Crystal; Symmetry; System; Theory; Volume per atom [A^3/atom]; experiment
calcium gallium sulfide (CaGa2S4); Cccm; -; GGA-PBEsol; 21; CaGa2S4 (P21/c): volume = 22.55 Å³/atom (270 K, diffraction)
RbLiTa2O6; Fm-3m; at 7.5 GPa; AM05; 12; -
Heusler Co2MnGa; -; -; GGA-PBE; 12; -
sodium monoxide (Na2O); Pn-3m; -; PET-OMAD-S (machine-learned potential); 21; Na2O (Fm-3m): volume = 14.25 Å³/atom (diffraction)
galena (lead monosulfide); -; +0.75% uniaxial strain along [001]; PET-OMat-S (machine-learned potential); 27; unstrained PbS (Fm-3m): volume = 25.86 Å³/atom (120 K, diffraction)
antifluorite dipotassium selenide; -; -; GGA-PBE; 39; volume = 37.69 Å³/atom (diffraction)
NiAl4; C2/m; at 15 GPa; MS2; 13; -
InSn; R-3m; -; GGA-PBE; 28; -
GeSn3O4; P4/mmm; -; rev-vdW-DF2; 16; -
NiAs-type titanium monoarsenide; P63/mmc; -0.8% biaxial strain in the (0001) plane; PET-MAD-S 1.6 (machine-learned potential); 18; -
CrNiAs; P-62m; -; GGA-PBEsol; 13; volume = 13.09 Å³/atom (diffraction)
SnPbGe2; Pmm2; -; GGA-PBE; 32; -
PbSn; R-3m; -3% biaxial strain in the (10-10) plane; DFT-LDA; 27; -
VNbSiN; R3m; at 1.5 GPa; SCAN; 12; -
WPF; P-6m2; -; rev-vdW-DF2; 15; -
NiCuAl2; Imm2; -0.5% uniaxial strain along [001]; PET-MAD-S 1.6 (machine-learned potential); 13; -